Crystal	Space group	Case	experiment	Theory	Remark	Cell volume per atom [Å3/atom]
PtHfSe4	No. 10	+1% biaxial strain in the (100) plane	-	PBE+D3(BJ)	-	22.6
Rh	No. 225	-	volume = 13.75 Å³/atom (diffraction)	rSCAN	-	13.7
tetragonal perovskite RuSrO3	No. 140	-0.75% biaxial strain in the (001) plane	unstrained RuSrO3 (Pnma): volume = 12.08 Å³/atom (diffraction)	PET-OMat-S (machine-learned potential)	-	12.3
Pb4SSeTe2	No. 6	-	-	rev-vdW-DF2	-	31.5
TlCsBr3	No. 225	-	-	DFT-PBE	-	41.6
Mg3SSe2	No. 119	-	-	DFT-r2SCAN	-	24.9
PbGeO3	No. 221	-	PbGeO3 (R-3): volume = 17.08 Å³/atom (293 K, diffraction)	vdW-DF-cx	-	11.7
AlGa3In2N6	No. 156	-	-	PET-MAD-S 1.6 (machine-learned potential)	-	12.6
AuCu2Sb	No. 216	-	-	DFT-r2SCAN	-	16.7
WSSe	No. 187	-0.8% biaxial strain in the (0001) plane	-	PBE+D3(BJ)	-	18.3
AlBNAs	P-6m2	-	-	MACE-MPA-0+D3(BJ) (machine-learned potential)	doubtful: it relaxed to a cell whose proportions differ from the given one's by over 8%	13.8
ScIn5N6	No. 157	-	-	DFT-PBEsol	-	15.2
Hf2CaBaO6	No. 121	-	-	DFT-PBEsol	-	13.5
MoWNb	No. 156	-2% biaxial strain in the (0001) plane	-	SCAN	-	16.1
SnCu2Ag	No. 160	at 2 GPa	-	DFT-PBEsol	-	15.2
Mg3ZnO4	P3m1	-	-	MACE-MPA-0+D3(BJ) (machine-learned potential)	-	11.9